Ga4Al4Te3SeS4 (P3m1) by PBEsol0 -> theoretical E_g^dir 2.405 eV
tungsten aluminum carbide (W2AlC) (P63/mmc, no. 194) by PBEsol -> elastic tensor component C33 371.6 GPa, elastic tensor component C44 139.9 GPa, Poisson's ratio (Hill) 0.292, polycrystalline longitudinal sound velocity 5.316 km s⁻¹, transverse sound velocity v_t of the polycrystalline aggregate 2.882 km s⁻¹, elastic Debye temperature θ_D 406.5 K
cadmium tin sulfide (Cd4SnS5) (I4/mmm, no. 139) by MACE-MPA-0 (machine-learned potential) -> E_form -0.48 eV/atom
rubidium beryllium arsenide (RbBe4As3) (P4/mmm, no. 123) by LDA -> theoretical E_g^dir 0.718 eV
calcium zirconium palladium oxide (Ca2ZrPdO6) (Fm-3m, no. 225) by r²SCAN -> theoretical band gap E_g 1.85 eV
ordered Hf0.125Ti0.875O2 (P1, no. 1), uniaxial [001] strain of -2% by r²SCAN -> unit-cell edge length a 5.234 Å, b 5.531 Å, c-axis lattice parameter 9.095 Å, crystal density 4.853 g cm⁻³, average nearest-neighbor distance 1.897 Å, shortest Ti–neighbor distance in the first coordination shell 1.852 Å
magnesium carbide (MgC2) (P42/mnm, no. 136), under biaxial strain of +1.6% in the (001) plane by LDA -> median of the optical transition energies 6.374 eV, E_strained − E_unstrained 4.515 meV per atom, mean biaxial stress (tension positive) 3.648 GPa
thortveitite-type In2Ge2O7 (C2/m, no. 12), under biaxial strain of -1.2% in the (100) plane by PBEsol -> volume 12.9 Å3/atom; vs observed: unstrained In2Ge2O7 (C2/m): volume 12.54 Å³/atom (diffraction)